DFT results

Formula, Symmetry, System, Method, Remark, Mean atomic volume [Å3/atom], expt.
Mg₄Pt₂GaSn, P6̄m2, +0.5% uniaxial strain parallel to [11̄00], SevenNet-0 (machine-learned potential), -, 19.0, -
Ga₃Al₃N₄P₂, P3m1, -, r²SCAN, -, 13.6, -
La₃Mg₄Y, P4/mmm, -, PBEsol, -, 29.0, -
Sc₄ZrO, C2/c, -, MACE-MPA-0 (machine-learned potential), -, 19.8, -
NbV₃, P4/nmm, -, HSE06, -, 14.3, -
CdSnGePAs, P1, -, SOGGA, -, 23.2, -
HI₃, P2₁/m, pressurized to 1.5 GPa, HSE06+D3, -, 33.9, -
CaZnO2, P21/m, at 2 GPa, CHGNet 0.3.0 (machine-learned potential), -, 12.9, -
Nb₂Se, P4/nmm, -, GFN1-xTB (tight binding), doubtful: it relaxed to a cell whose proportions differ from the given one's by over 8%, 17.4, Nb2Se (C2/m): volume = 18.51 Å³/atom (diffraction)
Zn7S5SeTe, R3m, -, Stillinger-Weber (force field), -, 21.7, -
SrSn2Se3, Immm, -, r²SCAN, -, 28.8, -
CaGeAs₂O₈, C2/m, -, HSE06, -, 12.6, -